Calculated properties

SiSn in F-43m, neutral Sn vacancy, 32-atom cell, Si-rich by MACE-MPA-0 (machine-learned potential) → E_f 2.74 eV
monoclinic HfO2 in P2_1/c, (010) slab, 10.3-Å-thick slab by PBEsol → average nearest-neighbor distance ⟨dNN⟩ 2.018 angstrom, vertical distance between the film's topmost and bottommost nuclei 9.309 angstrom, shortest interatomic contact 1.904 angstrom
monoclinic FePO4, cobalt incorporated on the iron sublattice (Co_Fe), 1 in every 4 substituted by PBE (remark: doubtful) → computed maximum gap around the Fermi energy 0.329 eV
hexagonal CdTe, (10-10) slab, 11.9-Å-thick slab by r2SCAN → electron affinity 3.88 eV; vs measured: CdTe (F-43m): electron affinity = 4.28 eV
B2 HfCo in Pm-3m by rev-vdW-DF2 (remark: not the ground state) → total magnetic moment per atom 0.31 μB/atom
β-GaAlO3 in C2/m, (100) surface, 6.0 Å film by PBE → surface energy 0.38 J m⁻²
Ge7Si3 in R3m, neutral silicon vacancy (V_Si) (site 1 of 3), supercell of 30 atoms, under germanium-rich conditions by PBE (remark: doubtful: it includes the strain energy of another functional's geometry) → E_f 2.40 eV
β-LiPb in Pm-3m by PBE+D3(BJ) → N(E) within ~0.4 eV of EF 0.335 states/eV per atom
Cd2HgSTe2 in Imm2, (010) slab, 4.5-Å-thick slab by LDA → surface energy 0.30 J m⁻²
CuInF4 in C2/m, titanium incorporated on the indium sublattice (Ti_In), 1 in every 5 substituted by RPBE (remark: doubtful: it includes the strain energy of another functional's geometry) → substitution energy E_sub -3.62 eV
Te, slab model of the (100) surface, thickness of about 11 Å, with substitution of the outermost Te by Se by WC (remark: doubtful) → N(E) within ~0.2 eV of EF 0.466 states/eV per atom
ScGaP2O8 in P-4 by PBEsol → volume 17.2 Å^3/atom